First-principles data

| Compound | Space group | System | Theory | Remark | Result | lab value |
|---|---|---|---|---|---|---|
| Al2S2Te | C2/m | - | HSE06+D3(BJ) | - | average volume per atom 21.9 Å3/atom | - |
| ZrSi2CGe2 | Imm2 | -1.5% biaxial strain in the (100) plane | DFT-r2SCAN | - | cell parameter a 3.256 Å; b-axis length 3.825 Å; unit-cell parameter c 17.86 Å; ρ 4.550 g/cm³; average nearest-neighbor distance 2.170 Å; shortest Ge–X distance (X in the first shell) 2.353 Å | - |
| Ta-V-Al-Sn compound Ta4V4Al3Sn | P2/m | - | MACE-MPA-0 (machine-learned potential) | - | E_form -0.15 eV/atom | - |
| Ag-Ni-Cu compound Ag2NiCu | P4/mmm | - | DFT-HSE06 | - | N(E) within ~0.2 eV of EF 0.343 states/eV per atom; Fermi velocity averaged over the Fermi surface 8.094 10⁵ m/s | - |
| Mo2Ga2C | P63/mmc | - | DFT-r2SCAN | - | average volume per atom 14.4 Å3/atom | - |
| GaN (gallium nitride) | P4_2/mnm | - | DFT-PBEsol | - | average volume per atom 11.9 Å3/atom | GaN (P63mc): volume 11.52 Å³/atom (diffraction) |
| In5AsSb4 | R3m | - | DFT-r2SCAN | - | ρ 5.571 g/cm³; average nearest-neighbor distance 2.778 Å; cell parameter a 4.577 Å; unit-cell parameter c 56.01 Å; average nearest-neighbor distance at the 4-coordinate In site 2.803 Å | - |
| Ba2Ca2Ag4As3P | Cm | - | optB86b-vdW | doubtful: it includes the strain energy of another functional's geometry | E_form -0.81 eV/atom | - |
| CsRbCa2As2 (cesium rubidium calcium arsenide) | P4mm | - | DFT-r2SCAN | - | calculated smallest direct gap 2.022 eV | - |
| TaV2SiC4 | P3m1 | - | DFT-r2SCAN | - | frequency of the lowest Γ-point optical mode (negative values denote imaginary frequencies) 79.93 cm-1 | - |
| In2Ga2S3Te | P3m1 | - | DFT (LDA) | - | frequency of the lowest Γ-point optical mode (negative values denote imaginary frequencies) 17.68 cm-1 | - |
| GaAl3Sb4 (gallium aluminum antimonide) | Amm2 | - | PET-MAD-S 1.6 (machine-learned potential) | - | lattice thermal conductivity at 300 K, averaged over x, y and z 34.68 W/(m·K); direction-averaged lattice contribution to the thermal conductivity at 300 K with every element isotopically pure 35.33 W/(m·K) | - |
| Ag2ZnIn2Se4S | Cm | - | DFT-PBEsol | - | average volume per atom 25.5 Å3/atom | - |
| In3Al3P2Sb4 | P3m1 | pressure: 1.5 GPa | optB88-vdW | - | average volume per atom 28.9 Å3/atom | - |
| BeHg4Se5 | I-4 | -1% biaxial strain in the (001) plane | vdW-DF2 | - | average volume per atom 29.9 Å3/atom | - |
| Ba4O3 | P-43m | - | mBEEF | - | CBM effective mass 0.40 m0 | - |
| Ni3Sn-type MoRh3 | - | - | HSE12s | - | calculated bandgap 0.00 eV | - |
| CsSrInI6 | P312 | - | PBEsol+D3(BJ) | doubtful: it includes the strain energy of another functional's geometry | E_form -1.43 eV/atom | - |
| SrMoAsO6 | P312 | - | DFT-r2SCAN | - | ρ 4.880 g/cm³; average nearest-neighbor distance 1.949 Å; cell parameter a 5.123 Å; unit-cell parameter c 5.307 Å; average nearest-neighbor distance at the 6-coordinate Sr site 2.562 Å | - |
| NaBVO4 | I-4 | - | PBEsol+SOC | - | N(E) within ~0.2 eV of EF 0.390 states/eV per atom; maximum site-projected spin moment 0.929 Bohr magnetons; highest atom-resolved orbital moment mL in absolute value 0.031 Bohr magnetons | - |
| LaPtSbO6 | P312 | +1.6% biaxial strain in the (0001) plane | DFT-PBEsol | - | frequency of the lowest Γ-point optical mode (negative values denote imaginary frequencies) 113.5 cm-1; orientationally averaged electronic relative permittivity εr,∞ 5.091; n_avg (long-wavelength limit, mean over directions) 2.256; refractive index difference ne − no -0.280 | - |
| bct indium | - | - | HSE03 | - | average volume per atom 26.8 Å3/atom | volume 25.49 Å³/atom (diffraction) |
| Ta4CoP (tantalum cobalt phosphide) | I422 | - | PET-OMat-S (machine-learned potential) | - | frequency of the lowest Γ-point optical mode (negative values denote imaginary frequencies) 67.18 cm-1 | - |
| ZnCd3Te4 (zinc cadmium telluride) | Amm2 | - | PET-OMat-S (machine-learned potential) | - | lattice thermal conductivity at 300 K, averaged over x, y and z 3.885 W/(m·K); direction-averaged lattice contribution to the thermal conductivity at 300 K with every element isotopically pure 3.947 W/(m·K) | - |
| MgZn4O5 (magnesium zinc oxide) | C2/m | - | DFT-PBEsol | doubtful | reciprocal of the direction-averaged inverse hole effective mass 0.870 m0 | - |
| SnAs4Se7 | P-3m1 | in the unit cell of SnSb4Se7 | r2SCAN+rVV10 | - | frequency of the lowest Γ-point optical mode (negative values denote imaginary frequencies) -109.2 cm-1 | - |
| La2Y2Ge2O | I4/mmm | in the unit cell of La2Y2Sn2O | DFT-PBEsol | doubtful | resistivity ρ at 300 K 207.7 μΩ-cm | - |
| ZrMoSe3Te | P3m1 | biaxially strained by -1% in the (0001) plane | OFR2 | - | N(E) within ~0.2 eV of EF 0.406 states/eV per atom | - |
| MgZnSe2 | P-4m2 | at 3 GPa | DFT-r2SCAN | - | ΔV/V -4.539 % | - |
| Ni-Zn-Ga compound NiZnGa | P4_2/mmc | - | AM05 | - | average volume per atom 14.6 Å3/atom | - |
| SrCd2F6 (strontium cadmium fluoride) | P-31m | - | r2SCAN+D3(BJ) | - | E_form -3.01 eV/atom | - |
| Zr-Nb-Re compound ZrNbRe2 | P4/mmm | +2.25% [100]/[001] shear strain | DFT-PBEsol | - | frequency of the lowest Γ-point optical mode (negative values denote imaginary frequencies) 126.2 cm-1 | - |